First-principles data

At the PBEsol level, BaSrTi2O6 in No. 160 (+1% biaxial strain parallel to (0001)) shows an effective mass of electrons of 0.87 m₀.
According to WC, InAg3 in No. 225 (using the InSn3 cell parameters) (remark: doubtful) has a mean Fermi velocity ⟨v_F⟩ of 10.04 10⁵ m/s.
At the rigid-ion Morse (force field) level, rhombohedral BaTiO3 in R3m (-1.5% uniaxial strain along [0001]) (remark: doubtful) shows an atomic volume of 12.7 Å^3/atom. As measured, unstrained BaTiO3 (R3m) has a volume of 12.83 Å³/atom (diffraction).
At the PBE level, ordered RbCl0.5Br0.5 in No. 123 (under biaxial strain of +3% in the (001) plane, other dimensions fixed) shows a static k value of 14.2.
At the PBE level, GeSi5 in No. 38 shows an atomic volume of 20.9 Å^3/atom.
According to r2SCAN, AlSb in F-43m has an atomic volume of 29.6 Å^3/atom. In experiments on it, the volume is 28.86 Å³/atom (diffraction).
According to GW (G₀W₀@PBE), YScO3 in P3m1 has a calculated bandgap energy of 5.65 eV. In experiments on YScO3 (amorphous), the band gap is 6.0 eV (film).
At the revPBE level, cubic PbTiO3 in Pm-3m (remark: doubtful) shows an effective mass of electrons of 0.72 m₀.
According to PBE, chalcopyrite AgAlTe2 (-0.8% biaxial strain parallel to (001)) has a (001) out-of-plane strain of 1.036 %.
According to r²SCAN+D4, Sb4S3Te3 in C2/m (+2% biaxial strain in the (001) plane) has a ΔE vs. the undeformed cell of 3.981 meV/atom and a mean in-plane stress (negative in compression) of 1.033 GPa.
At the PBE level, C40 WSi2 shows a K_0 of 221 GPa. As measured, WSi2 (I4/mmm) has a bulk modulus of 222 GPa.
At the LAK level, ordered Si1.5Ge0.5C in No. 44 (uniaxial strain ε = +1.6% along [100]) shows a density of states within about 0.2 eV of the Fermi energy of 0.122 states/eV per atom.
According to PBEsol, antiperovskite Sc3SnC has a ΔH_f of -0.86 eV atom⁻¹.
At the PBEsol level, ferroelectric LiTaO3 shows a K_0 of 128 GPa. In experiments on it, the bulk modulus is 126.36 GPa (trigonal, 298 K, adiabatic, Hill average of single-crystal elastic constants).
According to r2SCAN, Si2CGe in R3m (remark: doubtful: it includes the strain energy of another functional's geometry) has a ΔH_f of 0.36 eV atom⁻¹.
According to PBE, Pb3SiS in No. 156 (under 2 GPa pressure) has an atomic volume of 28.4 Å^3/atom.
According to PBE, alpha-GeTe in No. 160 has an atomic volume of 27.9 Å^3/atom. In experiments on GeTe (Fm-3m), the volume is 26.81 Å³/atom (diffraction).
According to r2SCAN, Pb2HfZrO6 in No. 99 has a unit-cell edge length a of 5.834 Å, a lattice parameter c of 4.226 Å, a theoretical density of 9.004 g/cc, a mean nearest-neighbour (NN) spacing of 2.133 Å, a shortest center-to-vertex distance in the Hf coordination polyhedron of 1.978 Å and a longest Hf bond length in the first coordination shell of 2.248 Å.
At the PBE level, ordered In0.5Al0.5Bi in No. 47 (shear strain of +1.8% between the [001] and [100] directions) shows a density of states within about 0.2 eV of the Fermi energy of 0.447 states/eV per atom, a mean Fermi velocity ⟨v_F⟩ of 9.649 10⁵ m/s, a ΔE vs. the undeformed cell of 0.473 meV/atom and a shear stress τ of 0.279 GPa.
At the AM05 level, NiCuAl2 in No. 123 shows a calculated bandgap energy of 0.00 eV.
At the PBE level, Ti2TaWN4 in No. 156 (-1.5% biaxial strain parallel to (0001)) shows a calculated bandgap energy of 0.00 eV.
At the MACE-MPA-0 (machine-learned potential) level, PtAg5 in No. 164 shows a minimum optical phonon frequency ω_min at the Γ point (imaginary modes negative) of 30.10 1/cm.
According to PBEsol, ordered Ga0.5Al0.5P in No. 156 has a Hill shear modulus of 47.89 GPa, a Young's modulus (Voigt–Reuss–Hill average) of 121.3 GPa, an elastic stiffness coefficient c11 of 157.5 GPa, an elastic stiffness coefficient c12 of 58.45 GPa and an elastic stiffness coefficient c13 of 41.66 GPa.
According to MACE-MPA-0 (machine-learned potential), K3LiCr2O8 in P-3m1 has an elastic stiffness coefficient c11 of 50.21 GPa, an elastic stiffness coefficient c12 of 36.12 GPa, an elastic stiffness coefficient c13 of 8.94 GPa, an elastic stiffness coefficient c33 of 83.00 GPa and an elastic stiffness coefficient c44 of 6.80 GPa.
According to r²SCAN+D3(BJ), HfTiSe2Te2 in No. 156 (-1.5% biaxial strain parallel to (0001)) has a density of states within about 0.2 eV of the Fermi energy of 0.250 states/eV per atom, a ΔE vs. the undeformed cell of 4.543 meV/atom and a mean in-plane stress (negative in compression) of -1.655 GPa.
According to LDA, NaBa3N in P63/mmc (-3% biaxial strain in the (10-10) plane) has a density of states within about 0.2 eV of the Fermi energy of 0.630 states/eV per atom, a ΔE vs. the undeformed cell of 6.331 meV/atom and a mean in-plane stress (negative in compression) of -0.998 GPa.
At the MACE-MPA-0 (machine-learned potential) level, BaLaZn2Ge2 in P-6m2 shows a Hill shear modulus of 31.59 GPa, a Young's modulus (Voigt–Reuss–Hill average) of 77.73 GPa, an elastic stiffness coefficient c11 of 101.2 GPa, an elastic stiffness coefficient c12 of 20.87 GPa, an elastic stiffness coefficient c13 of 28.29 GPa and an elastic stiffness coefficient c33 of 76.49 GPa.
At the PET-OMat-S (machine-learned potential) level, ordered Sn0.5Si0.5O2 in No. 3 (uniaxial strain ε = +2% along [010]) shows an atomic volume of 14.9 Å^3/atom.
At the MACE-MPA-0 (machine-learned potential) level, CsAu3Se2 in No. 164 shows a ΔH_f of -0.49 eV atom⁻¹.
According to PBE+D3(BJ), ReSeTe in No. 187 has a density of states within about 0.2 eV of the Fermi energy of 0.854 states/eV per atom, a spin polarisation near the Fermi level of 14.76 % and a largest local spin magnetic moment μ_spin of 0.418 Bohr magnetons.
According to HSE06, BePbF4 in No. 62 has a calculated bandgap energy of 6.69 eV.
According to GLLB-SC, ordered In0.5Ga0.5N in No. 31 (+2% biaxial strain parallel to (001)) has a m_h* (harmonic average over directions) of 0.220 m₀.